Simulation summary

crystal & space group & case & measured & theory & remark & result \\
\hline
Ag$_{2}$Cu$_{2}$Rh & C2/m, No. 12 & - & - & PBEsol & - & V/N 14.0 A^3/atom \\
HgF & I4/mmm & at 2 GPa & - & rVV10 & - & lowest zone-centre optic mode frequency (negative when imaginary) 44.28 cm-1 \\
Ag$_{2}$Mg$_{2}$Ca & I4/mmm, No. 139 & +2% biaxial strain in the (100) plane & - & SCAN & - & D(E) averaged from about 0.2 eV below to about 0.2 eV above E$_{F}$ 0.461 states/eV per atom \\
WAs & P4/nmm, No. 129 & - & - & LAK & - & V/N 16.0 A^3/atom \\
ordered Cd$_{0.5}$Hg$_{0.5}$C$_{2}$N$_{2}$Se$_{1.5}$S$_{0.5}$ & P1, No. 1 & - & - & r2SCAN & doubtful: two programs disagree under PBEsol & length of lattice vector a 4.546 Å \\
Ga$_{3}$Pt$_{2}$Sr & P6/mmm, No. 191 & - & - & HSE06 & - & formation energy -0.76 eV per atom \\
In$_{2}$Nb & P4/mmm, No. 123 & - & - & PBEsol & - & bulk resistivity × MFP, directional mean 18.57 10⁻¹⁶ Ω m²; ρλ figure of merit for basal-plane transport 13.96 10⁻¹⁶ Ω m²; ρλ figure of merit for c-axis transport 54.62 10⁻¹⁶ Ω m²; Poisson's ratio (Voigt–Reuss–Hill average) 0.366; speed of sound (longitudinal, polycrystalline) 4.121 km s⁻¹; S-wave velocity of the polycrystalline material 1.894 km s⁻¹ \\
RuBa$_{2}$N$_{2}$ & I4/mmm, No. 139 & - & - & PBEsol & - & V/N 21.8 A^3/atom \\
Ti5Pt3 & Im-3m & - & - & LDA & - & D(E) averaged from about 0.2 eV below to about 0.2 eV above E$_{F}$ 0.888 states/eV per atom \\
PtSi$_{2}$ & Fm$\bar{3}$m, No. 225 & - & - & PBEsol & - & D(E) averaged from about 0.2 eV below to about 0.2 eV above E$_{F}$ 0.292 states/eV per atom \\
Sr$_{4}$SbBiO & I4mm, No. 107 & - & - & PBEsol & - & formation energy -1.58 eV per atom \\
ordered In$_{0.5}$Ga$_{0.25}$Al$_{0.25}$Sb & Cm, No. 8 & - & - & r2SCAN & - & electron effective mass m* 0.03 m_e \\
Cu$_{3}$Ru$_{5}$ & Amm2, No. 38 & - & - & MACE-MPA-0 (machine-learned potential) & - & bulk elastic modulus 224 GPa \\
TaAgO$_{3}$ & C2/m, No. 12 & +0.8% biaxial strain in the (010) plane & unstrained TaAgO3 (R3c): volume = 12.10 Å³/atom (diffraction) & PBEsol & - & V/N 14.5 A^3/atom \\
CsCl-type SrTe & - & - & SrTe (Fm-3m): smallest direct gap = 3.6 eV (optical spectroscopy) & evGW@r2SCAN & - & calculated direct gap E$_{g}$,dir 1.693 eV \\
Pt$_{4}$MoV & Pmmm, No. 47 & - & - & PBEsol & - & D(E) averaged from about 0.4 eV below to about 0.4 eV above E$_{F}$ 0.653 states/eV per atom \\
NaPd2H & Fd-3m & - & - & mBEEF & - & formation energy -0.23 eV per atom \\
InIrZrMg & F$\bar{4}$3m, No. 216 & +3% uniaxial strain along [110], other dimensions held & - & PBEsol & - & calculated direct gap E$_{g}$,dir 1.200 eV \\
PtHf$_{3}$S$_{3}$Se$_{5}$ & P3m1, No. 156 & +1% biaxial strain in the (0001) plane & - & r2SCAN+rVV10 & - & strain energy per atom 2.407 meV/atom; ⟨σ$_{∥}$⟩ (tension positive) 1.642 GPa \\
LiHg2AlSe4 & I-4 & - & - & r2SCAN & - & V/N 26.0 A^3/atom \\
RuLuNaH$_{6}$ & F$\bar{4}$3m, No. 216 & - & - & PBEsol & - & static dielectric constant ε$_{0}$ 12.5 \\
ordered Cd$_{0.2}$Zn$_{0.8}$Se & R3m, No. 160 & -0.75% biaxial strain in the (0001) plane & Cd0.2Zn0.8Se (alloy, zincblende, F-43m): band gap = 2.37 eV (film, 300 K, spectroscopic ellipsometry) & HSE06 & - & calculated direct gap E$_{g}$,dir 1.882 eV; strain energy per atom 0.987 meV/atom; ⟨σ$_{∥}$⟩ (tension positive) -0.879 GPa \\
TiRh4Zn2Ga & P4/mmm & - & - & PET-OMat-S (machine-learned potential) & - & V/N 14.0 A^3/atom \\
ordered Mg$_{0.25}$Zn$_{0.75}$S$_{0.75}$Te$_{0.25}$ & Pmn2$_{1}$, No. 31 & - & - & r2SCAN & without LO-TO splitting & ω$_{max}$(Γ) 349 cm-1 \\
RhCu2In & I-4m2 & on the lattice of RhZn2In & - & vdW-DF2 & - & D(E) averaged from about 0.2 eV below to about 0.2 eV above E$_{F}$ 0.582 states/eV per atom; Fermi-surface average of v$_{F}$ 5.008 10⁵ m/s \\
Ag$_{2}$BeBr$_{4}$ & I$\bar{4}$2m, No. 121 & - & - & HSE06 & - & formation energy -0.84 eV per atom \\
ordered In$_{0.5}$Ga$_{0.5}$S & R3m, No. 160 & -3% biaxial strain in the (0001) plane, other dimensions held & - & r2SCAN+D3(BJ) & - & calculated direct gap E$_{g}$,dir 2.083 eV \\
Zn$_{2}$AgNi$_{2}$Ca & P$\bar{3}$m1, No. 164 & - & - & PBEsol & - & lowest zone-centre optic mode frequency (negative when imaginary) 87.59 cm-1 \\
Sc$_{2}$ZnSeS$_{3}$ & Cm, No. 8 & - & - & r2SCAN & - & theoretical density 3.033 g cm⁻³; average nearest-neighbor distance 2.390 Å; length of lattice vector a 8.189 Å; unit-cell parameter b 8.240 Å; lattice parameter c 6.707 Å; β (conventional cell) 126.9 degrees \\
wurtzite CdTe & - & +3% biaxial strain in the (11-20) plane, other dimensions held & - & r2SCAN & - & lowest zone-centre optic mode frequency (negative when imaginary) 32.40 cm-1 \\
ordered Cd$_{0.4}$Hg$_{0.4}$Zn$_{0.2}$Te & R3m, No. 160 & - & - & r2SCAN & - & lowest zone-centre optic mode frequency (negative when imaginary) 17.22 cm-1 \\
Mg2STe & R-3m & - & - & r2SCAN & - & V/N 21.8 A^3/atom \\